DFT results

| compound | space group | case | method | remark | result | expt. |
|---|---|---|---|---|---|---|
| GeN2Ti4 | Cmcm | uniaxially strained by -1.5% along [100] | DFT (PBEsol) | - | density of states within about 0.4 eV of the Fermi level 0.504 states/eV per atom | - |
| OS2Se3Sn4Te2 | Pm | +2.4% biaxial strain parallel to (001), zero out-of-plane strain | rev-vdW-DF2 | - | density of states within about 0.4 eV of the Fermi level 0.292 states/eV per atom; energy relative to the unstrained cell 9.937 meV/atom; mean in-plane stress, positive in tension 2.514 GPa | - |
| Al3Ga3Ir2Rh4 | Pmmm | uniaxially strained by +2.4% along [100] | rev-vdW-DF2 | doubtful: the average over energy may be far from the value at the Fermi level itself, and can even change the other way | density of states within about 0.4 eV of the Fermi level 0.345 states/eV per atom | - |
| Ag2LiPt9 | P-3m1 | biaxially strained by +0.8% in the (0001) plane | DFT (PBEsol) | - | density of states within about 0.4 eV of the Fermi level 0.798 states/eV per atom; energy relative to the unstrained cell 2.037 meV/atom; mean in-plane stress, positive in tension 2.893 GPa | - |
| Au5Mo | P2/m | - | HISS | - | density of states within about 0.4 eV of the Fermi level 0.282 states/eV per atom; largest spin moment on one atom 2.994 μB | - |
| CuSeO3 | P21/m | - | r2SCAN meta-GGA | - | density of states within about 0.4 eV of the Fermi level 0.307 states/eV per atom; spin polarisation near the Fermi level -48.72 %; largest spin moment on one atom 0.545 μB | CuSeO3 (P21/c): ordered moment 0.73 μB (for Cu, the larger of two copper sites' moments, at 1.5 K, by neutron diffraction, on a powder and a single crystal) |
| Sr3CaAu6Ag2 | F222 | at 2 GPa | GAM | - | density of states within about 0.4 eV of the Fermi level 0.332 states/eV per atom | - |
| L12 Pd3Sc | - | - | r2SCAN+SOC | - | density of states within about 0.4 eV of the Fermi level 0.642 states/eV per atom | - |
| CoFe2Pt3 | Cmmm | - | vdW-DF2 | - | density of states within about 0.4 eV of the Fermi level 0.975 states/eV per atom; spin polarisation near the Fermi level -41.62 %; largest spin moment on one atom 2.887 μB | - |
| Al5GaN5Sb | P3m1 | biaxially strained by +2.25% in the (0001) plane | rev-vdW-DF2 | - | density of states within about 0.4 eV of the Fermi level 0.108 states/eV per atom; energy relative to the unstrained cell 13.69 meV/atom; mean in-plane stress, positive in tension 7.159 GPa | - |
| Bi6FePt | C2/m | - | BLYP | - | density of states within about 0.4 eV of the Fermi level 0.567 states/eV per atom | - |
| Co3Cu6TiZr2 | Fmmm | biaxially strained by -1.6% in the (001) plane | GAM | - | density of states within about 0.4 eV of the Fermi level 0.390 states/eV per atom | - |
| Co7CuNb3Ti | R3m | - | DFT-LDA | - | density of states within about 0.4 eV of the Fermi level 1.409 states/eV per atom | - |
| NbWRe2Te8 | Pmm2 | - | DFT-LDA | - | density of states within about 0.4 eV of the Fermi level 0.508 states/eV per atom | - |
| HfPb | Cmcm | - | DFT (PBEsol) | - | density of states within about 0.4 eV of the Fermi level 0.530 states/eV per atom; highest zone-centre vibration of the computed cell 154.8 cm⁻¹ | - |
| In3Pd12Sn | P4/mmm | keeping the Ag12In3Sn lattice | HSE06 hybrid DFT | - | density of states within about 0.4 eV of the Fermi level 0.496 states/eV per atom | - |
| IrAlO4 | I41md | - | LAK | - | density of states within about 0.4 eV of the Fermi level 0.291 states/eV per atom | - |
| AgCa2S4Sb | Imma | Imma ordering, 62% unlike pairs | LDA (VWN) | - | density of states within about 0.4 eV of the Fermi level 0.317 states/eV per atom | - |
| Al4Cu2Fe | R-3m | R-3m ordering, 100% unlike pairs | vdW-DF-cx | doubtful: the average over energy may be far from the value at the Fermi level itself, and can even change the other way | density of states within about 0.4 eV of the Fermi level 0.385 states/eV per atom | - |
| Nb3S7TeW | Pm | biaxially strained by -1.2% in the (001) plane | rev-vdW-DF2 | - | density of states within about 0.4 eV of the Fermi level 0.658 states/eV per atom; energy relative to the unstrained cell 4.507 meV/atom; mean in-plane stress, positive in tension -2.690 GPa | - |
| Co4Fe11MnNi2Pd2 | I4mm | keeping the MnFe11Pt4Pd2Ni2 lattice | BEEF-vdW | - | density of states within about 0.4 eV of the Fermi level 0.941 states/eV per atom; spin polarisation near the Fermi level -48.01 %; largest spin moment on one atom 3.039 μB | - |
| As2Hf3Sb2Zr | P-3m1 | P-3m1 ordering, 5% unlike pairs | DFT (PBEsol) | - | density of states within about 0.4 eV of the Fermi level 0.269 states/eV per atom; energy relative to the P3m1 order 1.131 meV/atom | - |
| N2V3Zn | P6_3/mmc | keeping the Ti3ZnN2 lattice | DFT (PBEsol) | - | density of states within about 0.4 eV of the Fermi level 0.905 states/eV per atom | - |
| Al4C5Zr2 | R-3m | uniaxially strained by +1.5% along [1-100] | MGGAC | - | density of states within about 0.4 eV of the Fermi level 0.140 states/eV per atom | - |